| formula | space group | functional | remark | result | measured |
|---|---|---|---|---|---|
| Li2MoO4 | R-3 | revPBE | - | ε$_{∞}$ 2.72 | - |
| orthorhombic Al$_{2}$SiO$_{6}$H$_{2}$ | Pnma | LAK | - | cell volume per atom 8.2 Å³/atom | - |
| hexagonal Ti$_{5}$Si$_{3}$ | - | PBE0 | - | elastic stiffness coefficient c$_{33}$ 320 GPa; elastic stiffness coefficient c$_{44}$ 114 GPa; elastic stiffness coefficient c$_{66}$ 95.1 GPa | C33 = 268 GPa (hexagonal Ti5Si3, 298 K), C44 = 93 GPa (hexagonal Ti5Si3, 298 K), C66 = 89.3 GPa (single crystal, rectangular parallelepiped resonance) |
| Cs2ZnGe3Te8 | P212121 | revPBE | it relaxed far from the starting structure | cell volume per atom 48.5 Å³/atom | volume = 35.86 Å³/atom (293 K, diffraction) |
| monoclinic CoPS$_{3}$ | C2/m | BEEF-vdW | - | spin moment per Co atom 0.98 Bohr magnetons | ordered moment = 3.36 μB (monoclinic layered, single crystal, for Co, 4 K, single-crystal neutron diffraction) |
| tetragonal Pt$_{2}$Si | - | B3LYP | - | formation enthalpy -0.74 eV/atom | formation enthalpy = -190 kJ/mol (298.15 K, calorimetry) |
| Pd | - | r²SCAN+D4 | - | cell volume per atom 14.8 Å³/atom | volume = 14.71 Å³/atom (diffraction) |
| olivine-type Cd$_{2}$GeO$_{4}$ | Pnma | r2SCAN | - | cell parameter a 11.195 Å; unit cell dimension b 6.596 Å | a = 11.12, b = 6.57, c = 5.19 Å (diffraction, on the paper's own axes) |